We ran PBEsol+D3(BJ) on a 2D sheet of CNH$_{6}$F (R3m, rhombohedral) (number of layers: 1) and found that its cleavage energy is 0.36 J/m².

We ran HSE06@PBE on ordered GeS$_{0.5}$Te$_{0.5}$ (Cm, monoclinic) and found that its calculated band gap is 0.76 eV.

When neutral N in an interstitial position in LaAuGe (P6$_{3}$mc, hexagonal) (24-site supercell, all Δμ = 0 relative to the elemental phases) is calculated with PBE, the formation energy is -0.54 eV.

When a 2D sheet of zirconium dichloride is calculated with PBEsol, the ionization potential is 3.97 eV.

When a (010)-oriented surface of germanium diselenide (Fdd2, orthorhombic) (slab thickness = 22.1 Å) is calculated with PBE, the electron affinity is 4.68 eV.

We ran vdW-DF-cx on W$_{2}$MoS$_{6}$ (Cm, monoclinic) (remark: doubtful: it includes the strain energy of another functional's geometry) and found that its formation energy is -1.06 eV per atom.

We ran r2SCAN on ordered Cr$_{2}$Ga$_{0.5}$Al$_{0.5}$C (P$\bar{6}$m2, hexagonal) and found that its density of states within about 0.4 eV of the Fermi level is 0.805 states/eV per atom.

When a neutral Ga interstitial in InGaAl4P4As2 (C2) (48-atom cell, from the pure elements) is calculated with r2SCAN (remark: doubtful: it includes the strain energy of another functional's geometry), the formation energy is 3.80 eV.

We ran HSE06 on the (001) surface of HfVO4 (P21) (14.9 Å film) (remark: doubtful: the step to a band edge, which was taken from another method's bands, may not hold here) and found that its ionization potential is 4.15 eV.

When a Cl atom occupying an O lattice site in xenotime-type lanthanum phosphate (sublattice concentration 1/24) is calculated with r²SCAN+D3(BJ)-ATM, the net spin moment of the cell is 1 μB and the largest spin moment on one atom is 0.123 μB.

When ordered Sn$_{0.5}$Ge$_{0.5}$ (F$\bar{4}$3m, cubic) is calculated with PBEsol (remark: doubtful), the density of states within about 0.2 eV of the Fermi level is 0.045 states/eV per atom.

We ran PBEsol on Ta$_{3}$Hf$_{4}$TiSi$_{8}$ (Pmm2, orthorhombic) and found that its density of states within about 0.4 eV of the Fermi level is 0.526 states/eV per atom.

When a N atom occupying a S lattice site in ordered Cd$_{0.5}$Zn$_{0.5}$S$_{0.5}$Se$_{0.5}$ (P3m1, trigonal) (biaxially strained by -1% in the ordered crystal's own (0001) plane, 1 out of 9) is calculated with PBE (remark: doubtful), the net spin moment of the cell is 0.384 μB and the largest spin moment on one atom is 0.069 μB.

When a neutral O vacancy (site 4 of 4) in HfZr3O8 (P-4m2) (48-atom cell, from the pure elements) is calculated with PBEsol, the formation energy is 5.95 eV.

We ran PBE on defect chalcopyrite cadmium gallium selenide and found that its calculated widest gap near the Fermi level is 1.342 eV and its calculated gap between filled and empty levels is 1.342 eV. In experiments on CdGa2Se4 (I-4), the band gap is 2.43 eV.

We ran PBEsol on the (11-20) surface of TaInSe2 (P-6m2) (8.5 Å film) and found that its mean distance to the nearest neighbour is 2.627 Å, its distance between the film's outermost nuclei is 7.239 Å and its shortest distance between two atoms is 2.444 Å.